1. ordered Mg0.5Zn0.5HfO3 (space group R3, no. 146): SevenNet-l3i5 (machine-learned potential) VRH shear modulus G 78.43 GPa, Hill Young's modulus E_H 198.0 GPa, max. Γ phonon freq. (computed cell) 728.9 cm^-1, E_mix (ref. ZnHfO3 and MgHfO3, both R3c) 1.085 meV/atom, ν_H 0.262, polycrystalline longitudinal elastic wave velocity v_l 5.633 km/s
2. ordered Ga0.5Al0.5As0.25Sb0.75 (space group Pm, no. 6): PET-MAD-S 1.6+D3(BJ) (machine-learned potential) VRH shear modulus G 31.90 GPa, Hill Young's modulus E_H 80.61 GPa, ν_H 0.263, theoretical Vickers hardness (H_v, empirical model) 4.817 GPa
3. MgSn3Ge2Si2N8 (space group P1): SevenNet-0 (machine-learned potential) VRH shear modulus G 45.40 GPa, Hill Young's modulus E_H 117.1 GPa, max. Γ phonon freq. (computed cell) 907.5 cm^-1, ν_H 0.290, polycrystalline longitudinal elastic wave velocity v_l 5.343 km/s, polycrystalline transverse sound velocity 2.907 km/s
4. ordered Ba0.25Sr0.75SnO3 (space group Im-3m, no. 229): rigid-ion Morse (force field) VRH shear modulus G 91.07 GPa, Hill Young's modulus E_H 228.4 GPa, max. Γ phonon freq. (computed cell) 790.3 cm^-1, ν_H 0.254, polycrystalline longitudinal elastic wave velocity v_l 6.513 km/s, polycrystalline transverse sound velocity 3.740 km/s
5. MgMnRh4O8 (space group F-43m): MACE-MPA-0 (machine-learned potential) VRH shear modulus G 35.93 GPa, Hill Young's modulus E_H 100.5 GPa, max. Γ phonon freq. (computed cell) 564.9 cm^-1, E_mix (ref. MgRh2O4 and MnRh2O4, both Fd-3m) 3.471 meV/atom
6. ordered InP0.25Sb0.75 (space group Pmm2, no. 25): GGA-PBEsol (remark: doubtful) VRH shear modulus G 22.40 GPa, Hill Young's modulus E_H 58.00 GPa, ν_H 0.295, theoretical Vickers hardness (H_v, empirical model) 3.382 GPa, polycrystalline longitudinal elastic wave velocity v_l 3.731 km/s, polycrystalline transverse sound velocity 2.013 km/s
7. RuNiAl3 (space group I4mm, no. 107): SevenNet-l3i5 (machine-learned potential) VRH shear modulus G 41.33 GPa, Hill Young's modulus E_H 113.1 GPa, elastic stiffness c11 179.7 GPa, elastic stiffness c12 133.5 GPa, elastic stiffness c13 117.3 GPa, elastic stiffness c33 193.3 GPa
8. CdZnNCl (space group R3m, no. 160): MACE-MPA-0 (machine-learned potential) VRH shear modulus G 11.77 GPa, Hill Young's modulus E_H 31.02 GPa, elastic stiffness c11 78.89 GPa, elastic stiffness c12 19.25 GPa, elastic stiffness c13 3.92 GPa, elastic stiffness c33 53.26 GPa
9. NbZr2TiSi4 (space group Pm, no. 6): PET-OMAD-S (machine-learned potential) VRH shear modulus G 92.99 GPa, Hill Young's modulus E_H 230.6 GPa, max. Γ phonon freq. (computed cell) 418.7 cm^-1
10. SnCSi22 (space group P1, no. 1): GFN1-xTB (tight binding) VRH shear modulus G 47.69 GPa, Hill Young's modulus E_H 121.7 GPa, max. Γ phonon freq. (computed cell) 491.6 cm^-1, E_mix (ref. SnSi11 and CSi11, both C2) 4.172 meV/atom, ν_H 0.275, theoretical Vickers hardness (H_v, empirical model) 7.201 GPa
11. lonsdaleite (carbon) (space group P63/mmc, no. 194): GGA-PBEsol VRH shear modulus G 532.6 GPa, Hill Young's modulus E_H 1147 GPa, elastic stiffness c11 1217 GPa, elastic stiffness c12 108.3 GPa, elastic stiffness c13 19.18 GPa, elastic stiffness c33 1337 GPa; vs measured: C (diamond, Fd-3m): shear modulus = 532.6 GPa (single crystal, GHz-ultrasonic interferometry), Young's modulus = 1100 GPa (approximate value)
12. ordered AlP0.25As0.75 (space group Pmm2, no. 25): GGA-PBEsol VRH shear modulus G 41.48 GPa, Hill Young's modulus E_H 105.2 GPa, max. Γ phonon freq. (computed cell) 418.4 cm^-1, ν_H 0.268, theoretical Vickers hardness (H_v, empirical model) 6.263 GPa, polycrystalline longitudinal elastic wave velocity v_l 6.245 km/s
13. NiAuCu2In2 (space group P3m1, no. 156): MACE-MPA-0 (machine-learned potential) VRH shear modulus G 22.83 GPa, Hill Young's modulus E_H 64.10 GPa, elastic stiffness c11 165.7 GPa, elastic stiffness c12 94.85 GPa, elastic stiffness c13 72.56 GPa, elastic stiffness c33 188.3 GPa
14. ordered Sb2S0.5Se1.5Te (space group Cm, no. 8): SevenNet-0+D3(BJ) (machine-learned potential) VRH shear modulus G 10.69 GPa, Hill Young's modulus E_H 29.35 GPa, ν_H 0.373
15. Co2Ni2CuPd3 (space group Pmm2, no. 25): SevenNet-l3i5 (machine-learned potential) VRH shear modulus G 59.12 GPa, Hill Young's modulus E_H 159.1 GPa, max. Γ phonon freq. (computed cell) 276.1 cm^-1, ν_H 0.345, polycrystalline longitudinal elastic wave velocity v_l 4.969 km/s, polycrystalline transverse sound velocity 2.417 km/s
16. Mg5CdSe4S2 (space group Cm): MACE-MPA-0 (machine-learned potential) VRH shear modulus G 16.80 GPa, Hill Young's modulus E_H 45.08 GPa, max. Γ phonon freq. (computed cell) 314.3 cm^-1, E_mix (ref. Cd3Se2S and Mg3Se2S, both Cmc21) 4.868 meV/atom, ν_H 0.342, polycrystalline longitudinal elastic wave velocity v_l 4.652 km/s